Computed values

## hexagonal ordered Si0.5Ge0.5 (space group P63/mmc, No. 194)
GGA-PBEsol results
atomic volume: 17.8 Å^3/atom

## hexagonal Be3BaO4 (space group P-62c, No. 190)
MACE-MPA-0 (machine-learned potential) results
atomic volume: 11.1 Å^3/atom

## TaNbN2 (space group Imm2)
GGA-PBEsol results
atomic volume: 10.6 Å^3/atom

## orthorhombic ordered PbS0.25Se0.375Te0.375 (space group Pmm2, No. 25)
GFN1-xTB (tight binding) results
atomic volume: 28.0 Å^3/atom

## L12 Ru3Nb, at 7.5 GPa
PET-OMAD-S (machine-learned potential) results
atomic volume: 13.9 Å^3/atom

## monoclinic MoNbTiSi6 (space group P2, No. 3)
r²SCAN results
atomic volume: 13.9 Å^3/atom

## triclinic Cr3MoCa4O12 (space group P1, No. 1)
PBE+U results
atomic volume: 11.5 Å^3/atom

## tetragonal Mn2CuScS4 (space group P4/mmm, No. 123), at 4 GPa
MACE-MPA-0 (machine-learned potential) results
atomic volume: 15.5 Å^3/atom

## 18R-ZnS (space group R3m, No. 160)
GGA-PBE results
atomic volume: 20.2 Å^3/atom
expt.: ZnS (8-layer polytype, P63mc): volume 19.71 Å³/atom (diffraction)

## NaCl-type CuO
LDA results
atomic volume: 8.9 Å^3/atom
expt.: CuO (C2/c): volume 9.85 Å³/atom (diffraction)

## rhombohedral ordered PbS0.5Se0.5 (space group R-3m, No. 166), at 0.5 GPa
PET-OMat-S (machine-learned potential) results
atomic volume: 28.2 Å^3/atom

## rhombohedral HfSi3C3Sn (space group R3m, No. 160)
rev-vdW-DF2 results
atomic volume: 13.8 Å^3/atom

## cubic Ti (space group Fm-3m, No. 225)
r²SCAN results
atomic volume: 17.4 Å^3/atom
expt.: Ti (P63/mmc): volume 17.66 Å³/atom (diffraction)

## orthorhombic NbHf2TiSi4 (space group Pmmm, No. 47)
MACE-MPA-0 (machine-learned potential) results
atomic volume: 16.5 Å^3/atom

## tetragonal scheelite VBiO4 (space group I41/a, No. 88), started as I41/a
GGA-PBE results
atomic volume: 13.1 Å^3/atom
expt.: VBiO4 (Pbcn): volume 13.46 Å³/atom (diffraction)

## orthorhombic SnCs (space group Cmcm, No. 63)
GGA-PBE results
atomic volume: 50.8 Å^3/atom
expt.: SnCs (I41/acd): volume 45.51 Å³/atom (295 K, diffraction)

## orthorhombic Ni9Fe2Mn (space group Cmmm, No. 65), -0.5% biaxial strain in the (001) plane
GGA-PBEsol results
atomic volume: 10.6 Å^3/atom

## monoclinic GaAuCl4 (space group C2/m, No. 12), at 0.5 GPa
PET-OMat-S+D3(BJ) (machine-learned potential) results
atomic volume: 22.8 Å^3/atom

## trigonal Ga2InP3 (space group P3m1, No. 156), at 8 GPa
GFN1-xTB (tight binding) results
atomic volume: 21.4 Å^3/atom

## wurtzite BeS (space group P63mc, No. 186)
GGA-PBE results
atomic volume: 14.5 Å^3/atom

## monoclinic ordered Hf0.25Ti0.75N (space group C2/m, No. 12), -1.2% biaxial strain in the (100) plane
GFN1-xTB (tight binding) results
atomic volume: 9.3 Å^3/atom

## CaF2-type NiSi2, at 16 GPa
PET-MAD-S 1.6 (machine-learned potential) results
atomic volume: 11.9 Å^3/atom
expt.: NiSi2 (Fm-3m) at ambient pressure: volume 13.17 Å³/atom (diffraction)

## rhombohedral BAlSb2 (space group R3m, No. 160)
GGA-PBE results
atomic volume: 24.1 Å^3/atom

## TiVO4 (space group Pnc2), -3% uniaxial strain along [001]
GGA-PBEsol results
atomic volume: 9.8 Å^3/atom

## rhombohedral Na2HCl (space group R-3m, No. 166)
PBE+D2 results
atomic volume: 17.6 Å^3/atom

## tetragonal CuNi2 (space group I4/mmm, No. 139), -1% biaxial strain in the (001) plane
MEAM (force field) results
atomic volume: 11.1 Å^3/atom

## tetragonal ReMoS6 (space group P4/m, No. 83), at 6 GPa
GGA-PBE results
atomic volume: 19.8 Å^3/atom

## rhombohedral CrNaK3Cl6 (space group R-3m, No. 166)
GGA-PBEsol results
atomic volume: 28.2 Å^3/atom

## Al6PAs3Sb2 (space group P3m1)
GGA-PBE results
atomic volume: 19.9 Å^3/atom

## cubic PbCoNb (space group F-43m, No. 216), +1.5% biaxial strain in the (110) plane
GGA-PBE results
atomic volume: 19.3 Å^3/atom

## 3R beta-In2Se3
LDA results
atomic volume: 24.0 Å^3/atom
expt.: volume 27.85 Å³/atom (diffraction)

## rhombohedral SnZrGeSi3N8 (space group R3m, No. 160), -1.2% uniaxial strain along [0001]
PET-OMAD-S (machine-learned potential) results
atomic volume: 10.2 Å^3/atom